When a neutral Sn-on-Ge antisite (site 1 of 2) in SnSiGe2 (C222) (24-atom cell) is calculated with r2SCAN meta-GGA, the calculated largest energy gap near the Fermi level is 0.480 eV and the calculated energy separation between the highest filled and lowest empty states is 0.480 eV.
When a neutral O vacancy in BaMnPtO6 (P312) (27-atom cell) is calculated with HSE06 hybrid DFT, the calculated largest energy gap near the Fermi level is 0.710 eV, the calculated energy separation between the highest filled and lowest empty states is 0.692 eV, the total magnetic moment per cell is 5 μ_B and the max. atomic spin moment m_s is 2.878 μ_B.
When the Cd_Mg defect (site 1 of 2) in ordered Mg0.5Hg0.5S (P1, #1) (1 in every 8 substituted) is calculated with HSE06 hybrid DFT, the calculated largest energy gap near the Fermi level is 1.946 eV and the calculated energy separation between the highest filled and lowest empty states is 1.946 eV.
We ran GW (G0W0@HSE06) on Al substituting for Ga (4-fold site) in MgZnGa4O8 (R3m) (1 in 16) and found that its calculated largest energy gap near the Fermi level is 5.085 eV and its calculated energy separation between the highest filled and lowest empty states is 5.085 eV. When undoped Zn0.5Mg0.5Ga2O4 (alloy, spinel, Fd-3m) is measured, the optical gap is 4.75 eV (single crystal, 298 K, direct, from α² extrapolation, optical absorption).
When the V_O× defect (site 8 of 8) in ordered Sr0.25Ca0.75SnO3 (Pm, #6) (calculated in a cell of 40 atoms) is calculated with TM, the calculated largest energy gap near the Fermi level is 1.612 eV and the calculated energy separation between the highest filled and lowest empty states is 1.612 eV.
We ran DFT-LDA on Ga2Te5 (I4/m, #87) and found that its calculated largest energy gap near the Fermi level is 0.949 eV and its calculated energy separation between the highest filled and lowest empty states is 0.949 eV. Experiment gives Ga2Te5 (I4/m) a smallest direct gap of 1.36 eV (film, optical absorption corrected for scattering).
When the Ag_Zn defect in ZnO (F-43m, #216) (1 in every 16 substituted) is calculated with HSE06 hybrid DFT (remark: doubtful: the run may have ended in a false, metastable or unconverged electronic or spin state), the calculated largest energy gap near the Fermi level is 1.746 eV, the calculated energy separation between the highest filled and lowest empty states is 0.000 eV and the total magnetic moment per cell is 1 μ_B. Measurements on undoped ZnO (zinc blende, F-43m) find a band gap of 3.27 eV.
When the Ga_P× defect (site 3 of 8) in ordered Ga0.75Al0.25P (P3m1, #156) (calculated in a cell of 48 atoms) is calculated with GGA-PBEsol (remark: doubtful), the calculated largest energy gap near the Fermi level is 0.464 eV.
When 2H-WTe2 (P63/mmc) is calculated with r2SCAN+rVV10+SOC, the calculated largest energy gap near the Fermi level is 0.782 eV and the calculated energy separation between the highest filled and lowest empty states is 0.782 eV. In experiments on WTe2 (1T'), the band gap is 0.06 eV (monolayer, film, epitaxial, approximate, spin-orbit gap, STS and ARPES).
When the Bi_Ga defect in TlSe-type In0.5Ga0.5Te (1 in every 8 substituted) is calculated with PBE0-1/3 (remark: doubtful), the calculated largest energy gap near the Fermi level is 1.068 eV and the calculated energy separation between the highest filled and lowest empty states is 1.068 eV.
We ran GGA-PBEsol on tetragonal TiSrO3 (I4/mcm, #140) and found that its calculated largest energy gap near the Fermi level is 1.970 eV and its calculated energy separation between the highest filled and lowest empty states is 1.970 eV. Measurements on it find a band gap of 3.26 eV (perovskite, single crystal, 3 K, optical absorption).
When FeSO4F (C2/c) is calculated with DD-RSH-CAM (remark: not the ground state), the calculated largest energy gap near the Fermi level is 6.072 eV, the calculated energy separation between the highest filled and lowest empty states is 6.072 eV and the max. atomic spin moment m_s is 4.533 μ_B. Experiment gives it an ordered moment of 4.32 μB (for Fe, at 2 K, by neutron diffraction).
When the Zr_Sn defect in rutile SnO2 (1 in every 8 substituted) is calculated with r2SCAN+rVV10, the calculated largest energy gap near the Fermi level is 2.089 eV and the calculated energy separation between the highest filled and lowest empty states is 2.089 eV. When undoped SnO2 (P42/mnm) is measured, the band gap is 3.62 eV (300 K).
When the Ni_Li defect (site 1 of 2) in wurtz-kesterite ZnLi2GeSe4 (1 in every 8 substituted) is calculated with DD-r2SCANH, the calculated largest energy gap near the Fermi level is 2.114 eV, the calculated energy separation between the highest filled and lowest empty states is 2.114 eV, the total magnetic moment per cell is 1 μ_B and the max. atomic spin moment m_s is 0.993 μ_B. As measured, undoped ZnLi2GeSe4 (monoclinic, Pc) has a band gap of 1.86 eV.
We ran r2SCAN0 on Hg substituting for Zn (site 2 of 2) in 4H-ZnS (P63mc) (1 in 16) and found that its calculated largest energy gap near the Fermi level is 4.048 eV and its calculated energy separation between the highest filled and lowest empty states is 4.048 eV. When undoped ZnS (4H, P63mc) is measured, the band gap is 3.85 eV.
We ran AM05 on the Al_P× defect (site 5 of 7) in Al5GaInP7 (R3m, #160) (calculated in a cell of 42 atoms) and found that its calculated largest energy gap near the Fermi level is 0.503 eV and its calculated energy separation between the highest filled and lowest empty states is 0.000 eV.